Simulation summary

compound  space group  case  theory  remark  result  lab value
Na2Se  Pnma  -  r²SCAN  -  calculated band gap 2.39 eV  -
FeAl3O6  R3  -  r2SCAN+U  the magnetic order is undecided  net moment 0.50 μB per atom  -
CrAs  F-43m  -  r²SCAN  -  largest atomic moment 3.07 μB; magnetisation 0.78 T; size of the spin polarisation at Fermi level 100 %; lead of parallel spins over the best other order 259 meV per magnetic atom  saturation magnetisation 0.704 T (zincblende); CrAs (MnP type, Pnma): ordered moment 1.7 μB (for Cr, double helical order)
SrScCl5  I4/mmm  -  r²SCAN  -  net moment 0.00 μB per atom  -
Na3BO3  P63/m  -  HSE  -  calculated least direct gap 4.45 eV  -
Na2CdSe2  P21/m  -  DD-r2SCANH with spin-orbit coupling  -  calculated band gap 2.74 eV  -
ordered Cd0.5Zn0.5Te  P-4m2  -  r²SCAN  -  net moment 0.00 μB per atom  -
Ni3ZnB2  C2/m  -  GGA-PBE  -  net moment 0.00 μB per atom  -
ordered Rb0.5Li0.5Br  Cmcm  -  r2SCAN+rVV10  -  energy of formation -1.86 eV per atom  -
Li2MnCrO4  P-1  double counting: following, kelvin: 600  PBEsol+DMFT at 600 K, paramagnetic  -  gap of the paramagnet by DMFT 1.9 eV; paramagnet's largest lasting local moment along one axis by DMFT 3.9 μB; largest instantaneous local moment along one axis by DMFT 3.95 μB  -
Ni2TeO6  P312  -  r2SCAN+U  -  largest atomic moment 1.67 μB; magnetisation 0.00 T; lead of parallel spins over the best other order -4 meV per magnetic atom  -
CaMnGa  P4/nmm  -  r²SCAN  -  volume 22.6 Å³ per atom  -
NiSi3P4  C2  -  GGA-PBE  -  volume 17.8 Å³ per atom  NiSi3P4 (I-42m): volume 17.22 Å³/atom (diffraction)
LiBS2  I-42d  -  GGA-PBE  -  energy of formation -0.81 eV per atom  -
SmRu2Si2  I4/mmm  -  r²SCAN  -  energy of formation -0.97 eV per atom  -
TiOF  P4/mmm  -  r²SCAN  -  density 4.29 g/cm³; energy above competing phases 0 meV/atom; cohesive energy 6.18 eV/atom; states at Fermi level 0.39 per eV per atom  TiOF (rutile, P42/mnm): density 4.22 g/cm³ (X-ray density, X-ray cell)
PbF4  I4/mmm  -  HSE  -  calculated least direct gap 4.33 eV  -
CaBeCdP2  P21/m  -  GGA-PBE  -  energy of formation -0.61 eV per atom  -
Al3AsO6  P21/m  -  r2SCAN+rVV10  -  volume 10.5 Å³ per atom  -
Na4Zn2SnGe  Pmmn  -  r2SCAN+rVV10  -  volume 24.2 Å³ per atom  -
K4Pb3O8  R-3m  -  r²SCAN  -  volume 16.2 Å³ per atom  -
SrBiO2Cl  C2/m  -  r2SCAN+rVV10  -  volume 19.6 Å³ per atom  -
NdCu2Ge2  I4/mmm  -  GGA-PBEsol  -  phonon-limited resistivity at 300 K along the best direction 11.11 μΩ cm; ratio of the highest to the lowest resistivity by direction 1.12; phonon-limited resistivity at 77 K by Ziman's formula 2.12 μΩ cm; rise of the phonon-limited resistivity with temperature at 300 K 0.36 % per K; Drude lifetime of the electrons at 300 K 15.3 fs; plasma energy in PBEsol 5.18 eV  -
nordenskiöldine (CaSn(BO3)2)  -  -  r²SCAN  -  energy of formation -2.63 eV per atom  -